{"formula": "ZnGa₂SnN₄", "sg": "Pc", "xc": "r²SCANh", "remark": "without LO-TO splitting", "ω_max(Γ) [cm⁻¹]": 708}
{"formula": "Li₂O (lithium oxide)", "sg": "I4₁/amd", "xc": "DFT-r2SCAN", "remark": "without LO-TO splitting", "ω_max(Γ) [cm⁻¹]": 680, "lab value": "Li2O (antifluorite, Fm-3m): highest zone-centre phonon = 520 cm⁻¹ (powder, Raman spectroscopy)"}
{"formula": "Li2Ti3Pd2AuIn3", "sg": "Imm2", "xc": "HSEsol", "remark": "without LO-TO splitting", "ω_max(Γ) [cm⁻¹]": 418}
{"formula": "RbLi₃Lu₂O₅", "sg": "Cmcm", "xc": "DFT-HSE06", "remark": "without LO-TO splitting", "ω_max(Γ) [cm⁻¹]": 657}
{"formula": "Li₂Cu₆Ti₃GeO₁₂", "sg": "P-1", "xc": "r²SCAN+U", "remark": "without LO-TO splitting", "ω_max(Γ) [cm⁻¹]": 746}
{"formula": "Ag2CdGeS4", "sg": "Pmn21", "xc": "r²SCANh", "remark": "without LO-TO splitting", "ω_max(Γ) [cm⁻¹]": 396}
{"formula": "BeSiP2", "sg": "I-42d", "xc": "DFT-r2SCAN", "remark": "without LO-TO splitting", "ω_max(Γ) [cm⁻¹]": 595}
{"formula": "BiSbB₆O₁₂", "sg": "P2", "xc": "r²SCANh", "remark": "without LO-TO splitting", "ω_max(Γ) [cm⁻¹]": 1511}
{"formula": "AcZrNbO₆", "sg": "Pna2₁", "xc": "PBE0", "remark": "without LO-TO splitting", "ω_max(Γ) [cm⁻¹]": 835}
{"formula": "ordered Ge₀.₇₅Si₀.₂₅S₂", "sg": "P2₁/m", "xc": "r²SCAN+rVV10", "remark": "relaxed again to a c axis 7% longer than its try's; without LO-TO splitting", "ω_max(Γ) [cm⁻¹]": 549}
{"formula": "Ti₂TaNbO₈", "sg": "P1", "xc": "r²SCAN+U", "remark": "without LO-TO splitting", "ω_max(Γ) [cm⁻¹]": 809}
{"formula": "Rb2KBa2W2O8(AsO4)", "sg": "P-1", "xc": "DFT-r2SCAN", "remark": "without LO-TO splitting", "ω_max(Γ) [cm⁻¹]": 948}
{"formula": "NaLuO₂", "sg": "R-3m", "xc": "DFT-HSE06", "remark": "without LO-TO splitting", "ω_max(Γ) [cm⁻¹]": 510}
{"formula": "Ca2Mg3ZnP4", "sg": "P-3m1", "xc": "r²SCANh", "remark": "without LO-TO splitting", "ω_max(Γ) [cm⁻¹]": 367}
{"formula": "BaSr₂Be₄Si₄B₄O₂₁", "sg": "Pmn2₁", "xc": "DFT-r2SCAN", "remark": "without LO-TO splitting", "ω_max(Γ) [cm⁻¹]": 1316}
{"formula": "KBa7Fe2Ti3Nb3O24", "sg": "R3m", "xc": "PBEsol+U", "remark": "without LO-TO splitting", "ω_max(Γ) [cm⁻¹]": 797}